First-principles data

compound & symmetry & case & expt. & theory & calculated E$_{g}$ [eV] \\
\hline
RbKBr$_{2}$ & Fm$\bar{3}$m & - & - & WC+SOC & 3.86 \\
WZr$_{4}$TiN$_{6}$ & P4mm & - & - & DFT-PBEsol & 0.00 \\
CdHg3Te4 & R3m & - & - & DFT-HSE06 & 0.20 \\
Ti$_{2}$Sn$_{3}$S$_{7}$Se$_{3}$ & P3m1 & +1.5% [11$\bar{2}$0] uniaxial strain & - & HSE06+D3(BJ) & 0.71 \\
InGaAlBP4 & I-4 & - & - & HISS+SOC & 2.05 \\
V$_{8}$Rh & I4/mmm & +2.4% [001] uniaxial strain & - & DFT-PBEsol & 0.00 \\
NaYO$_{2}$ & P6$_{3}$/mmc & +1% [11$\bar{2}$0] uniaxial strain & - & DFT-PBEsol & 3.88 \\
alpha-cristobalite GeO2 & P41212 & +2.25% uniaxial strain along [100] & unstrained GeO2 (rutile, P42/mnm): band gap = 4.68 eV (10 K, optical absorption) & DFT-HSE06 & 5.52 \\
Ga$_{7}$NAs$_{6}$ & R3 & using the Al$_{7}$NAs$_{6}$ cell parameters & - & HISS & 1.59 \\
K$_{5}$AgO$_{2}$S & P4/mmm & - & - & DFT-HSE06 & 2.89 \\
MgRh$_{2}$Al & P4/mmm & - & - & HISS & 0.00 \\
Zr2AuAg & P4/mmm & - & - & HISS & 0.00 \\